[HSE] TiV2N [P4/nmm]: mean atomic volume = 11.4 Å^3/atom
[r²SCAN] tetragonal WO3 [P4/ncc], +1% biaxial strain in the (001) plane: mean atomic volume = 13.8 Å^3/atom [lab value: unstrained WO3 (P4/ncc): volume = 13.74 Å³/atom (diffraction)]
[HSE] HfTaGe [I4/mmm]: mean atomic volume = 18.3 Å^3/atom
[optB88-vdW] HfMoSn [I4mm]: mean atomic volume = 19.8 Å^3/atom